crystal & symmetry & case & functional & remark & result & observed \\
\hline
α-quartz O₂Si & - & -2% biaxial strain in the (0001) plane & BKS (force field) & - & V/N 12.3 Å³ per atom & unstrained O2Si (P3221): volume 12.56 Å³/atom (diffraction) \\
spinel N₄Sn₃ & Fd3̄m, cubic & at 9 GPa & LDA & - & V/N 12.2 Å³ per atom & - \\
CuInW2O8 & P2 & +1% uniaxial strain along [001] & PBEsol & - & theoretical band gap 0.62 eV & - \\
HfC & P-6m2 & - & LDA & doubtful: it includes the strain energy of another functional's geometry & relative energy vs. the P63mc polymorph 135.8 meV/atom & - \\
HfO₆SnSr₂ & P4/mmm, tetragonal & - & SevenNet-0+D3(BJ) (machine-learned potential) & - & E_f -2.93 eV/atom & - \\
ordered Ta₀.₅Nb₀.₅Bi & Imm2, orthorhombic & - & PBEsol & doubtful & Hill-averaged shear modulus G_H 45.31 GPa; Hill-averaged Young's modulus 121.2 GPa; ν (Hill average) 0.338; isotropic aggregate V_P 3.796 km/s; v_t (polycrystal) 1.878 km/s; Debye temperature from elastic wave velocities 222.8 K & - \\
cubic ZrO2 & Fm-3m & - & PBE & doubtful: it includes the strain energy of another functional's geometry & E_f -3.34 eV/atom & ZrO2 (phase not stated): formation enthalpy -259 kcal/mol (298 K) \\
rutile F₂Mg & P4₂/mnm, tetragonal & -1.2% biaxial strain in the (001) plane & GW (G0W0 from LDA) & - & theoretical E_g (direct) 11.86 eV & unstrained F2Mg (P42/mnm): optical gap 11.8 eV (single crystal) \\
PdAu3 & C2/m & - & PBE & - & unit-cell edge length a 9.565 Å; b-axis length 2.966 Å; unit-cell edge length c 9.907 Å; D_calc 16.80 g/cm3; mean NN distance 2.863 Å; angle β between the conventional lattice vectors a and c 101.1 deg & - \\
CrI₃ & - & two-dimensional crystal & PBE & - & CBM depth below vacuum 4.17 eV & - \\
Sm9Mo4Fe & P63/mmc & - & PBE & - & unit-cell edge length a 9.577 Å; unit-cell edge length c 8.917 Å & - \\
Co₂Fe₂Pd & I4mm, tetragonal & +1.5% biaxial strain in the (100) plane & LDA & - & N(E) within ~0.2 eV of E_F 0.850 states/eV per atom; spin polarization around the Fermi energy -34.55 %; max. atomic spin moment m_s 2.649 μB; elastic strain energy 5.069 meV/atom; mean biaxial stress (tension positive) 4.792 GPa & - \\
CFeMn₂Zn & P4/mmm, tetragonal & -0.8% uniaxial strain along [001] & PBE & - & net spin moment 1.21 μB per atom & - \\
AsBa₂Cl₂Cs & P6̄m2, hexagonal & - & vdW-DF-C09 & - & V/N 35.7 Å³ per atom & - \\
GeNi₃PdSi₃ & Pm, monoclinic & - & LAK & - & N(E) within ~0.2 eV of E_F 0.273 states/eV per atom & - \\
CuAu-ordered GaP₀.₅As₀.₅ & - & - & r²SCAN+D3(BJ) & - & V/N 21.4 Å³ per atom & - \\
Sr2Pb2O3S & Fmm2 & +1.6% biaxial strain in the (001) plane & rev-vdW-DF2 & - & V/N 21.4 Å³ per atom & - \\
Mn3Co3Sn2 & P-4m2 & -1.6% biaxial strain in the (001) plane & PBEsol & - & N(E) within ~0.2 eV of E_F 1.127 states/eV per atom; spin polarization around the Fermi energy -45.97 %; max. atomic spin moment m_s 2.965 μB; elastic strain energy 4.585 meV/atom; mean biaxial stress (tension positive) -3.324 GPa & - \\
CoGaAl & F-43m & - & PBEsol & - & K_0 130 GPa & - \\
ordered Ti₀.₅Hf₀.₅ & Pmm2, orthorhombic & +2% uniaxial strain along [100], other dimensions held & PET-OMat-S (machine-learned potential) & - & elastic strain energy 4.058 meV/atom; uniaxial stress (tension positive) 3.308 GPa & - \\
KNbCl6 & I-4m2 & - & MS2 & doubtful & m_h* (harmonic average over directions) 1.723 m0 & - \\
chalcopyrite MgN₂Si & I4̄2d, tetragonal & +1.6% uniaxial strain along [001], other dimensions held & HSE06 & - & theoretical E_g (direct) 4.948 eV & MgN2Si (Pna21): smallest direct gap 6.35 eV (film, optical transmittance) \\
N₈Nb₇Zr & P2/m, monoclinic & - & PET-OMat-S (machine-learned potential) & - & Hill-averaged shear modulus G_H 97.36 GPa; Hill-averaged Young's modulus 261.4 GPa & - \\
ordered PtGe₀.₅Si₀.₅ & Pmn2₁, orthorhombic & +2% biaxial strain in the (010) plane & PBE & - & density of states at the Fermi level 0.247 states/eV per atom & - \\